{"formula": "Te-I", "case": "ε_[11-20] = +0.75%, uniaxial", "xc": "DFT (LDA)", "atomic volume [Å3/atom]": 32.2, "experiment": "unstrained Te (P3121): volume 34.00 Å³/atom (diffraction)"}
{"formula": "ZrSiO4", "sg": "Cmmm", "xc": "DFT (LDA)", "ΔH_f [eV per atom]": -3.20, "experiment": "ZrSiO4 (zircon, I41/amd): formation enthalpy -2033.4 kJ/mol"}
{"formula": "cubic ScPb2PS6", "sg": "Fm-3m, No. 225", "case": "under an applied pressure of 8 GPa", "xc": "vdW-DF2", "atomic volume [Å3/atom]": 21.4}
{"formula": "orthorhombic In8AsPSb6", "sg": "Imm2, No. 44", "case": "ε_[100] = +0.75%, uniaxial", "xc": "DFT (r2SCAN)", "total energy per atom referenced to zero strain [meV atom⁻¹]": 0.330, "uniaxial tensile stress (negative in compression) [GPa]": 0.410}
{"formula": "Al5As4Sb", "sg": "I-4m2", "case": "+1% biaxial strain in the (001) plane", "xc": "GFN1-xTB (tight binding)", "total energy per atom referenced to zero strain [meV atom⁻¹]": 0.981, "average in-plane stress (tensile positive) [GPa]": 0.690}
{"formula": "In3GaSe3S", "sg": "P3m1", "case": "-1.2% biaxial strain in the (0001) plane", "xc": "PBE+D3(BJ)", "calculated energy band gap [eV]": 0.69}
{"formula": "trigonal IrCo2Si6", "sg": "P-3m1, No. 164", "xc": "SevenNet-l3i5 (machine-learned potential)", "bulk modulus [GPa]": 165}
{"formula": "CaSrSn2O6", "sg": "P4/mmm", "xc": "DFT (PBEsol)", "bulk modulus [GPa]": 159}